DFT results

Calculations on SnZrVS6 in P3m1 with PBEsol yield a highest spin moment of any atom of 1.440 μB.

With LDA, we obtain for Fe$_{3}$Zn intermetallic in R$\bar{3}$m (remark: doubtful) an enthalpy of formation of 0.03 eV per atom.

With HSE06, we obtain for strontium calcium telluride (SrCa$_{2}$Te$_{3}$) in C2/m (atomic ordering with C2/m symmetry) an enthalpy of formation of -1.87 eV per atom.

Calculations on C$_{6}$H$_{12}$N$_{3}$OP in R3m with MACE-MPA-0+D3(BJ) (machine-learned potential) yield an enthalpy of formation of -0.30 eV per atom.

Calculations on La$_{3}$Au$_{3}$Al$_{4}$Ga$_{2}$ intermetallic in Cm (sheared by +5.4% between the [001] and [010] axes) with PET-OMat-S (machine-learned potential) yield a strain-induced change in total energy of 5.542 meV per atom and a shear stress component of 1.470 GPa.

Calculations on Hf$_{2}$WAl$_{2}$Ga intermetallic in C2/m (sheared by +2.25% between the [001] and [010] axes) with PBEsol yield a mean density of states in a window of roughly ±0.2 eV centred on E$_{F}$ of 0.623 states/eV per atom, a strain-induced change in total energy of 2.312 meV per atom and a shear stress component of 1.914 GPa.

As measured, O3SrZr (tetragonal perovskite, I4/mcm) at ambient pressure has a density of 5.3 g/cm³ (1173 K, theoretical density). As measured, O3SrZr (tetragonal, I4/mcm) at ambient pressure has a = 5.85, c = 8.295 Å (high-temperature form, above 900 C). Calculations on tetragonal O$_{3}$SrZr (at p = 12 GPa) with r²SCAN yield a lattice parameter a of 5.628 angstrom, a c of 8.243 angstrom, a D$_{calc}$ of 5.771 g/cm³, a mean nearest-neighbour distance of 2.152 angstrom, a minimum first-shell coordination distance d$_{min}$ of Zr of 2.055 angstrom and a d$_{max}$ from Zr to its first coordination shell of 2.061 angstrom.

With SCAN, we obtain for lutetium silver sulfide (LuAgS$_{2}$) in I4$_{1}$md (at p = 1.5 GPa) an average electron effective mass of 0.27 mₑ.

With PBEsol+DMFT, we obtain for YHf$_{2}$Co$_{3}$ intermetallic in P4/mmm a largest lasting magnetic moment of any d shell in the paramagnetic regime of 0.421 μB, a maximum equal-time d-shell moment of 1.465 μB and an effective mass enhancement of 1.593.

Calculations on copper manganese gallium sulfide (CuMnGaS$_{3}$) in P1 (spin-parallel state) with TPSSh yield a calculated bandgap of 1.33 eV.

With B3LYP, we obtain for monoclinic K2AcBiS4 in #10 a calculated lowest direct band-gap energy E$_{dir}$ of 3.273 eV.

Calculations on MoRu$_{2}$Ni intermetallic in P4/mmm with MACE-MPA-0 (machine-learned potential) yield an enthalpy of formation of 0.00 eV per atom.

Calculations on Ag$_{2}$S$_{3}$SnTeZn in Cm (sheared by +1.5% between the [100] and [010] axes) with r²SCAN yield a calculated lowest direct band-gap energy E$_{dir}$ of 0.329 eV.

With r²SCAN, we obtain for OPt$_{2}$Se in P4/mmm an enthalpy of formation of 0.34 eV per atom.

Calculations on cadmium titanium oxide (Cd$_{2}$TiO$_{4}$) in P4$_{3}$22 (in the unit cell of Zn$_{2}$TiO$_{4}$) with PBEsol yield an average electron effective mass of 0.74 mₑ.

Calculations on barium vanadium manganese phosphide (BaVMnP$_{2}$) in C2 with PBEsol+DMFT yield a largest lasting magnetic moment of any d shell in the paramagnetic regime of 2.147 μB and a maximum equal-time d-shell moment of 2.718 μB.

Calculations on tin tantalum oxide (SnTaO$_{3}$) in C2 (+1.6% isotropic strain within the (100) plane) with PBEsol yield a strain-induced change in total energy of 1.963 meV per atom and an average of the two in-plane principal stresses (tension taken as positive) of 1.581 GPa.

With rVV10, we obtain for Al$_{2}$Ge$_{2}$H$_{12}$N$_{2}$ in P2$_{1}$/c an enthalpy of formation of -0.12 eV per atom.

With BEEF-vdW, we obtain for TiCo intermetallic in Pm$\bar{3}$m a V/N of 13.3 A^3/atom.

Calculations on Sc$_{5}$HfMn$_{4}$ intermetallic in P4/mmm with r²SCAN yield a V/N of 20.3 A^3/atom.

Calculations on Co$_{6}$Pt$_{2}$FeNi intermetallic in Amm2 with PET-OMat-S (machine-learned potential) yield a V/N of 12.1 A^3/atom.

With r²SCAN, we obtain for Pb$_{4}$Se$_{2}$SnTe$_{3}$ in R$\bar{3}$m (+1.5% isotropic strain within the (0001) plane) a calculated bandgap of 0.46 eV.

With rev-vdW-DF2, we obtain for Pb$_{4}$S$_{3}$SnTe$_{2}$ in R3m an enthalpy of formation of -0.52 eV per atom.

With r²SCAN, we obtain for lithium hafnium chloride (LiHf$_{2}$Cl$_{6}$) in P$\bar{3}$1m a V/N of 21.6 A^3/atom.

With r²SCAN, we obtain for GeHg$_{2}$Se$_{4}$ in I$\bar{4}$2m an enthalpy of formation of -0.28 eV per atom.

With HSE06, we obtain for Sr2AlNbO6 in P4/mmm (-2% uniaxial strain along [001]) a V/N of 11.8 A^3/atom.

With PBEsol, we obtain for ScMnPt$_{2}$ intermetallic in P4/mmm (-3.6% isotropic strain within the (001) plane) an ε$_{⊥}$ (normal to the (001) plane) of 3.699 %.

Calculations on lanthanum yttrium hafnium oxide (LaY$_{3}$Hf$_{4}$O$_{14}$) in R$\bar{3}$m (-0.5% isotropic strain within the (0001) plane) with TPSSh yield a calculated bandgap of 4.63 eV.

In the lab, unstrained NaInO2 (rhombohedral delafossite, R-3m) shows a band gap of 3.9 eV (powder, diffuse reflectance spectroscopy). Calculations on sodium indium oxide (NaInO$_{2}$) in R$\bar{3}$m (-0.8% [1$\bar{1}$00] uniaxial strain) with r²SCAN yield a calculated bandgap of 2.69 eV.

Calculations on Sb2O2Te in I4/mmm with PBEsol yield a mean density of states in a window of roughly ±0.2 eV centred on E$_{F}$ of 0.100 states/eV per atom, a Voigt–Reuss–Hill shear modulus of 33.04 GPa, a Young's modulus (Voigt–Reuss–Hill average) of 87.65 GPa, an elastic tensor component C$_{11}$ of 148.1 GPa, an elastic tensor component C$_{12}$ of 89.96 GPa and an elastic tensor component C$_{13}$ of 53.83 GPa.

With LDA, we obtain for NiPtBi3 in P21/m (+1.5% uniaxial strain along [001], other dimensions held) a mean density of states in a window of roughly ±0.2 eV centred on E$_{F}$ of 0.502 states/eV per atom.

Calculations on As$_{2}$Hf$_{3}$Sb$_{2}$Zr in P$\bar{3}$m1 (+1.5% isotropic strain within the (10$\bar{1}$0) plane) with PET-OMAD-S (machine-learned potential) yield a strain-induced change in total energy of 4.686 meV per atom and an average of the two in-plane principal stresses (tension taken as positive) of 2.387 GPa.